orthorhombic Ge2ON2 (Imm2, orthorhombic) by a calculation of effective masses (r2SCAN on HSE06's structure, without spin-orbit coupling) -> magnitude of the exchange splitting of the conduction band edge 0.00 eV, interband spacing to the next-higher band at the electron band edge 1.59 eV, smallest energy separation to the next band among states near the valence band maximum 0.72 eV, hole effective mass in the lightest direction 0.82 m_e, maximum eigenvalue of the hole effective-mass tensor 3.84 m_e, splitting between the spin-up and spin-down valence band maxima 0.00 eV
2H-CuScO2 (P63/mmc) by the Bethe-Salpeter equation (on r2SCAN's bands) -> lowest singlet exciton binding energy from the Bethe–Salpeter equation 0.333 eV, first bright exciton energy above S1 0.000 meV, splitting between the lowest singlet and the first non-dark singlet 0.000 meV, total oscillator strength of the first bright excitonic transition 5.09 per nm³, f_osc (first bright exciton, optimal polarization) 7.6 per nm³ [expt.: CuScO2 (R-3m): exciton binding = 0.38 eV (the top of a reported range from 0.3 eV)]
orthorhombic ordered Cd0.5Zn0.5Sb2 (F222, orthorhombic), (010) surface by r2SCAN+rVV10 -> surface energy per unit area 0.4 J/m²
hexagonal Zr3HfMg2N6 (P63/mmc, hexagonal) by r²SCAN -> spectral bandwidth of optical hyperbolicity 0.03 eV, C* value in CIELAB colour space 40, L* 73, color coordinate a* 0.00, CIE b* 40, solar absorptance αs (flat surface) 60 %
tetragonal Sn13O24 (P42/m, tetragonal), (210) surface by r²SCAN (remark: may be polar) -> surface energy per unit area 1.3 J/m²
tetragonal AlZn2CuS4 (I-4, tetragonal) by DD-r2SCANH with spin-orbit coupling -> theoretical band gap 3.5 eV
monoclinic MgCa2Te3 (P2/m, monoclinic) by G0W0@r2SCAN (with r2SCAN's spin-orbit coupling added) -> theoretical minimum direct band gap (G0W0+SOC) 3.20 eV, lowest direct bandgap relative to the fundamental bandgap (one-shot GW with spin-orbit interaction) 0.00 eV
cubic Rh2Ge (Fm-3m, cubic), (331) surface by r²SCAN -> electron work function 4.8 eV
tetragonal Zn2GeP2Se (I-4m2, tetragonal), temperature: 300, mass of: P, mass: 79.0 by Boltzmann equation in PET-MAD, on a structure that the potential relaxed and DFT didn't, with P's mass set to 79 -> average lattice thermal conductivity at 300 K from the Boltzmann transport equation (machine-learned potential, mass of one element changed) 21.06 W/mK, κL along the highest-κL direction with one element's mass modified (BTE, MLIP, 300 K) 23.99 W/mK, lowest directional κL at 300 K from the phonon Boltzmann transport equation using a machine-learning interatomic potential, with one element's mass modified 15.20 W/mK, ratio of κph along the most conductive direction to that along the least conductive at 300 K with one element assigned a different mass (Boltzmann transport, ML force field) 1.58, average isotopically pure lattice thermal conductivity at 300 K (BTE, machine-learning potential, atomic mass of one element changed) 22.13 W/mK, average phonon linewidth-to-frequency ratio at 300 K from the Boltzmann transport equation using a machine-learned potential with the mass of one element altered 0.61 %
tetragonal AlNi4Mg2LiO8 (I4/mmm, tetragonal) by r2SCAN+U -> shear modulus G 118 GPa, E-modulus 293 GPa
tetragonal Sn2Nb4TaZr (P-4m2, tetragonal) by r²SCAN -> cell volume per atom 19 A^3/atom
triclinic Bi3TlTe2I6 (P-1, triclinic) by r2SCAN+rVV10 -> bulk modulus 14 GPa
trigonal Cr2Ni2Ge2O9 (P-3c1, trigonal), temperature: 300 by HSE06 (remark: without scattering by spins) -> BTE-calculated κ_latt in the direction of easiest heat flow at 300 K (DFT-HSE06) 23.20 W/mK, average isotopically pure lattice thermal conductivity at 300 K (BTE, HSE06) 22.11 W/mK, κph(300 K) along a from HSE06 Boltzmann transport calculations 20.82 W/mK, HSE06 phonon thermal conductivity in the b direction at 300 K from Boltzmann transport theory 20.82 W/mK, c-axis lattice thermal conductivity at 300 K from the Boltzmann transport equation with HSE06 23.20 W/mK
orthorhombic Pt2Mo (Immm, orthorhombic), (010) surface by r²SCAN -> surface energy per unit area 2.5 J/m²
orthorhombic AgCuLi3NaSb2 (Pmm2, orthorhombic) by r2SCAN+rVV10 -> shear modulus G 32 GPa, E-modulus 79 GPa
trigonal zinc titanium nitride (P3m1, trigonal) by r2SCANh -> cell volume per atom 11 A^3/atom
trigonal GeSiBr (P-3m1, trigonal), temperature: 300, bands: hse06, carriers: electrons, doping: 19 by AMSET (r2SCAN's bands fitted to HSE06's, with spin-orbit coupling) -> AMSET-calculated electron mobility μe at 300 K 591 cm²/(V s), AMSET-calculated n-type mobility at 300 K along the axis with the second-highest mobility 874 cm²/(V s), polar optical phonon (POP) fraction of intrinsic electron scattering at 300 K 94 %, intrinsic electron–polar-phonon scattering rate at 300 K 17.8 per ps, μe (n = 10¹⁹ cm⁻³, 300 K, AMSET) 376 cm²/(V s), n-type electrical conductivity from AMSET at a carrier density of 10¹⁹ cm⁻³ and T = 300 K 603 S/cm
Cu5O2(AsO4)2 (P-1) by r2SCAN+U -> lowest optical phonon frequency at Γ 77 cm⁻¹
tetragonal Al3Ir2 (P-4c2, tetragonal), (101) surface by r²SCAN (remark: perhaps lowered by a distortion) -> surface energy per unit area 1.7 J/m²
SnMoO4 (I41/a) by an independent-particle absorption spectrum (r2SCAN, shifted to HSE06's gap) -> theoretical energy of the absorption threshold above the fundamental gap 0.21 eV, optical anisotropy Δn (589 nm) 0.418, refractive index at 589 nm 2.84
cubic TaCu3Te2Se2 (F-43m, cubic), temperature: 900, doping: 19 by r²SCAN -> Nv*K* (n-type, 10¹⁹ cm⁻³, 900 K) 0.6, thermoelectric power factor (PF) anisotropy ratio, best/worst axis, with electron doping optimized for the best axis (T = 900 K) 1.0, p-type complexity factor Nv*K* at 900 K and p = 10¹⁹ cm⁻³ 1.8, p-type power factor anisotropy at 900 K (best-axis peak over worst-axis value at the same doping) 1.0
MgZn2N2 (P-3m1) by AMSET without the carriers' screening of phonons (r2SCAN's bands fitted to HSE06's, with spin-orbit coupling) -> polar optical phonon (POP) fraction of intrinsic electron scattering at 600 K 99 %, AMSET n-type PF_best/PF_worst at 600 K and the optimal doping for the best axis 1.4, AMSET power factor at 600 K and optimal electron doping along the most favourable axis 3.4 μW/(cm K²), n-type electrical conductivity from AMSET at a carrier density of 10¹⁹ cm⁻³ and T = 600 K 136 S/cm, μe (n = 10¹⁹ cm⁻³, 600 K, AMSET) 85 cm²/(V s)
(NO)(B2F7) (P1) by r2SCAN+rVV10 -> cell volume per atom 12 A^3/atom
orthorhombic magnesium tellurite molybdate (P21212, orthorhombic) by r2SCAN+rVV10 -> bulk modulus 68 GPa
hexagonal InMg2B2 (P-6m2, hexagonal), spin-orbit: if heavy by r²SCAN -> r2SCAN resistivity of a square wire of width 8 nm at 300 K, including any spin-orbit correction 15.9 μΩ cm
monoclinic Cu6NaKS4 (Cm, monoclinic), (001) surface by r2SCAN+rVV10 -> surface energy per unit area 0.5 J/m²
trigonal MoO2F (P3121, trigonal) by r2SCAN+rVV10 -> cell volume per atom 14 A^3/atom
tetragonal Ag2LiSb (I4/mmm, tetragonal) by r²SCAN -> D_calc 7.59 g/cc, decomposition energy ΔEd (compound minus competing phases) 43 meV per atom, E_coh 2.67 eV atom⁻¹, Fermi-level density of states 0.19 per eV per atom
monoclinic Hg3Mg3Rb4Te8 (C2, monoclinic) by r2SCAN+rVV10 -> net spin moment 0.0 μ_B/atom
orthorhombic LiNiCrP2O8 (Pmma, orthorhombic) by r2SCAN+U -> maximum on-site magnetic moment 2.38 μ_B, magnetization 0.00 T, magnetic energy difference ΔE = E_other − EFM (lowest-energy other order) -3 meV per magnetic atom
monoclinic Nb5ScC6 (C2/m, monoclinic) by PBEsol -> bulk modulus 297 GPa
triclinic dititanium trioxide (P-1, triclinic) by r2SCAN+U -> D_calc 4.41 g/cc [expt.: Ti2O3 (R-3c): density = 4.574 g/cm³ (X-ray)]